Pb4SSe2Te [P4/mmm, no. 123], +0.5% biaxial strain in the (001) plane by DFT (LDA) (remark: without LO-TO splitting) → ω_max(Γ) 185 cm⁻¹
RbIn2ClBr2 [I4/mmm, no. 139] by DFT (PBEsol) (remark: without LO-TO splitting) → ω_max(Γ) 122 cm⁻¹
stannite Cu2ZnSnS4, +3% uniaxial strain along [100], other dimensions held by DFT (LDA) → E(ε) − E(0) 5.700 meV atom⁻¹, longitudinal stress in uniaxial tension (+) or compression (−) 3.194 GPa
NbIrPb [F-43m] by hybrid DFT (HSE06) → frequency of the lowest Γ-point optical mode (negative values denote imaginary frequencies) 161.8 cm⁻¹
Ti2VZn [P4/mmm, no. 123] by DFT (PBEsol) → cell volume per atom 15 Å³/atom
Y2H2SeS3 [Pm, no. 6], -0.75% uniaxial strain along [010] by r²SCAN+D3(BJ) → E(ε) − E(0) 0.295 meV atom⁻¹, longitudinal stress in uniaxial tension (+) or compression (−) -0.592 GPa
Sc2CuAl3 [Cm, no. 8] by DFT (PBEsol) (remark: without LO-TO splitting) → ω_max(Γ) 384 cm⁻¹
Al3NAs2 [I-4m2, no. 119], -1.5% uniaxial strain along [110] by hybrid DFT (HSE06) → computed Eg 0.9 eV
ordered Cd0.4Zn0.6O [Cm, no. 8], +2.4% uniaxial strain along [100], other dimensions held by DFT (PBEsol) (remark: doubtful: the gap is so narrow that the bands may be crossed or inverted) → computed Eg 0.0 eV; vs measured: Cd0.4Zn0.6O (alloy, wurtzite, P63mc): optical gap = 2.95 eV (direct, electrodeposited polycrystalline film, optical transmission)
ordered Ga0.2In0.8N [I4/m, no. 87] by DFT (r2SCAN) → elastic constant C33 292.9 GPa, elastic constant C44 141.9 GPa, Hill-averaged Poisson ratio 0.253, longitudinal sound velocity vl (polycrystalline) 6.455 km s⁻¹, transverse wave speed cT in a polycrystalline solid 3.711 km s⁻¹, θD from the mean sound velocity 535.0 K
CoNiCu [I4mm, no. 107] by DFT (PBEsol) → density of states within about 0.2 eV of the Fermi energy 0.871 states/eV per atom, average Fermi velocity 3.247 10⁵ m/s, spin polarization near the Fermi level -63.73 %, Voigt–Reuss–Hill shear modulus 95.14 GPa, Young's modulus (Voigt–Reuss–Hill average) 247.6 GPa, elastic constant C11 371.4 GPa
AgGaTe2 [I-42d] by B1WC → computed minimum direct band gap 1.236 eV; vs measured: band gap = 1.32 eV (chalcopyrite, 298 K, direct)
MgMnGe [P4/nmm] by r²SCAN+rVV10 → computed Eg 0.0 eV
Ag3Cu [Pmm2, no. 25] by PET-OMAD-S (machine-learned potential) → frequency of the lowest Γ-point optical mode (negative values denote imaginary frequencies) 73.63 cm⁻¹
HfSiO4 [P-421m] by DFT (r2SCAN) (remark: without LO-TO splitting) → ω_max(Γ) 888 cm⁻¹; vs measured: HfSiO4 (I41/amd): highest zone-centre phonon = 1022 cm⁻¹ (powder, Raman spectroscopy)
Hf3ZrN3 [R3m, no. 160] by SevenNet-0 (machine-learned potential) → K0 189 GPa
SrPt2Cd3 [P6/mmm, no. 191] by hybrid DFT (HSE06) (remark: without LO-TO splitting) → ω_max(Γ) 197 cm⁻¹
YPt2Ga3 [P6/mmm, no. 191] by DFT (PBEsol) → heat of formation -0.8 eV atom⁻¹
Sc4Bi3Te [Cmmm, no. 65] by DFT (r2SCAN) → a 8.456 angstrom, cell parameter along the b axis 11.96 angstrom, cell length c 4.228 angstrom, ρ 7.256 g cm⁻³, mean distance to the closest neighbouring atom 2.983 angstrom, average nearest-neighbor distance around Bi (CN = 6) 2.985 angstrom
chalcopyrite AgGaS2, +0.75% uniaxial strain along [001] by DFT (r2SCAN) → ε(0) 9; vs measured: unstrained AgGaS2 (chalcopyrite, I-42d): static permittivity = 8.37
MgGa2 [R-3m, no. 166] by DFT (PBEsol) → ρ × λ parallel to the c axis 12.10 10⁻¹⁶ Ω m²
Hg2Zn6S5Se3 [P3m1, no. 156] by DFT (PBEsol) → Voigt–Reuss–Hill shear modulus 24.61 GPa, Young's modulus (Voigt–Reuss–Hill average) 65.78 GPa, elastic constant C11 98.85 GPa, elastic constant C12 50.27 GPa, elastic constant C13 44.86 GPa, elastic constant C33 128.3 GPa
Na2CaCd2Te4 [C2/m, no. 12] by DFT (r2SCAN) → effective mass of electrons 0.24 m₀
LuZr2N3 [P-3m1] by optB88-vdW → heat of formation -2.3 eV atom⁻¹
KAsF4 [C2, no. 5], +0.75% biaxial strain in the (001) plane by DFT (r2SCAN) → frequency of the lowest Γ-point optical mode (negative values denote imaginary frequencies) 89.30 cm⁻¹, one-third of the trace of the high-frequency dielectric tensor 2.131, n_avg (long-wavelength limit, mean over directions) 1.460
CaS3 [Aea2, no. 41], -1.5% biaxial strain in the (001) plane by PET-OMAD-S (machine-learned potential) → E(ε) − E(0) 2.141 meV atom⁻¹, ⟨σ∥⟩ (tension positive) -1.072 GPa
HfGeO4 [I-4m2, no. 119] by SevenNet-0 (machine-learned potential) → elastic constant C44 47.81 GPa, Hill-averaged Poisson ratio 0.356, longitudinal sound velocity vl (polycrystalline) 5.910 km s⁻¹, transverse wave speed cT in a polycrystalline solid 2.795 km s⁻¹, θD from the mean sound velocity 401.7 K
GaAlB2P4 [Amm2, no. 38], -3% biaxial strain in the (001) plane by hybrid DFT (HSE06) → cell volume per atom 15 Å³/atom
Cu2ZnGeTe3S [Cm, no. 8], +3.6% uniaxial strain along [010], other dimensions held by DFT (r2SCAN) → mean distance to the closest neighbouring atom 2.433 angstrom, smallest first-neighbour distance of sulfur 2.302 angstrom, maximum distance from S to its first-shell neighbors 2.410 angstrom
Hg2Cd2SeTe3 [Amm2, no. 38] by HSEsol → computed Eg 0.3 eV
BaSrPtI [P21/m, no. 11] by optB86b-vdW → density of states within about 0.2 eV of the Fermi energy 0.393 states/eV per atom
B2Al4P5As [P3m1, no. 156] by MS2 → computed minimum direct band gap 1.222 eV